Computed values

DFT-PBEsol run on rhombohedral Bi8AuPt3 [R-3, no. 148] finished: volume = 26 Å³ per atom
r2SCAN+D3(BJ) run on 1T-VS2, pressure: 6 GPa finished: change in volume = -9.193 %
BEEF-vdW run on tetragonal HfBa2O4 [I4/mmm, no. 139] finished: volume = 17 Å³ per atom
WC run on tetragonal AuRuTi4 [P4/mmm, no. 123] finished: density of states within about 0.2 eV of the Fermi level = 0.632 states/eV per atom
DFT-PBEsol run on tetragonal Ni3Fe2V [P4/mmm, no. 123], biaxially strained by +2.4% in the (001) plane finished: lattice constant a = 2.532 Å, lattice constant c = 10.51 Å, density = 8.350 g/cm³, mean distance to the nearest neighbour = 2.493 Å, shortest distance from Ni to its first shell of neighbours = 2.482 Å, longest distance from Ni to its first shell of neighbours = 2.541 Å
DFT-r2SCAN run on orthorhombic ordered PbSe0.625S0.125Te0.25 [F222, no. 22] finished: lattice constant a = 8.822 Å, lattice constant b = 12.49 Å, lattice constant c = 17.70 Å, density = 7.965 g/cm³, mean distance to the nearest neighbour = 3.082 Å
DFT-PBEsol run on tetragonal Ni3Co2 [I4/mmm, no. 139] (remark: doubtful) finished: net moment = 1.0 μB per atom
SCAN0 run on orthorhombic ordered CdS0.5Te0.5 [Pmc2_1, no. 26] finished: calculated smallest direct gap = 2.462 eV
DFT-r2SCAN run on orthorhombic Au2Pt3Ti [Cmmm, no. 65] finished: calculated band gap = 0.0 eV
optPBE-vdW run on hexagonal Bi2CuAuBa2 [P-6m2, no. 187], pressure: 6 GPa finished: volume = 29 Å³ per atom
DFT-PBEsol run on orthorhombic CeSi [Pnma, no. 62], under uniaxial strain of -0.8% in the [010] direction finished: net moment = 0.2 μB per atom [observed: unstrained CeSi (orthorhombic FeB-type, Pnma): saturation moment per atom 0.875 μB (single crystal)]
TPSS run on tetragonal Ga2Fe2RhIrHf2 [P-4m2, no. 115] finished: density of states within about 0.2 eV of the Fermi level = 0.136 states/eV per atom
DFT-PBEsol run on orthorhombic Fe2Mn [Fmmm, no. 69], biaxially strained by -0.8% in the (001) plane finished: density of states within about 0.2 eV of the Fermi level = 1.147 states/eV per atom, mean Fermi velocity = 3.181 10⁵ m/s, spin polarisation near the Fermi level = 41.84 %, largest spin moment on one atom = 2.039 μB, energy relative to the unstrained cell = 2.126 meV/atom, mean in-plane stress, positive in tension = -4.064 GPa
r2SCAN+D3(BJ)+SOC run on orthorhombic W3In2O12 [Pbcn, no. 60], biaxially strained by +3% in the (001) plane finished: volume = 19 Å³ per atom [observed: unstrained W3In2O12 (Pbcn): volume 18.38 Å³/atom (diffraction)]
DFT (LDA) run on orthorhombic AgLi3I4 [Fmm2, no. 42] finished: calculated band gap = 3.0 eV
DFT-HSE06 run on tetragonal Ag3PtSc4 [P4/mmm, no. 123] finished: lowest optical phonon at the zone centre (negative if imaginary) = 56.16 cm⁻¹